Calculated properties

## InGa5PAs5 (space group Cm)
MACE-MPA-0+D3(BJ) (machine-learned potential) results
frequency of the lowest Γ-point optical mode (negative values denote imaginary frequencies): 54.86 cm-1

## Al2NP (space group P3m1), -2% biaxial strain in the (0001) plane
DFT (r2SCAN) results
calculated band-gap energy: 0.00 eV

## Mo2S3Se (space group P3m1)
PBE+D3(BJ) results
atomic volume: 17.8 A^3/atom

## BiTeCl (space group P63mc)
PBE+D3(BJ) results
lattice parameter a: 4.245 angstrom
lattice constant c: 12.45 angstrom
mass density: 6.358 g/cc
mean distance to the closest neighbouring atom: 2.990 angstrom
observed: a = 4.245, c = 12.399 Å (hexagonal layered low-pressure phase, single crystal, single-crystal XRD)

## TiSn2S3Se3, sheet
DFT-PBEsol results
remark: doubtful
E_vac − EF: 5.96 eV

## anatase HfO2
B3LYP results
calculated direct gap Eg,dir: 6.682 eV
observed: HfO2 (phase not stated): smallest direct gap = 5.9 eV

## ilmenite-type MnSnO3, at 12 GPa
DFT (r2SCAN) results
max. atomic spin moment ms: 4.390 μB

## Ru2B3C (space group Pmn21)
PET-OMat-S (machine-learned potential) results
frequency of the lowest Γ-point optical mode (negative values denote imaginary frequencies): -117.9 cm-1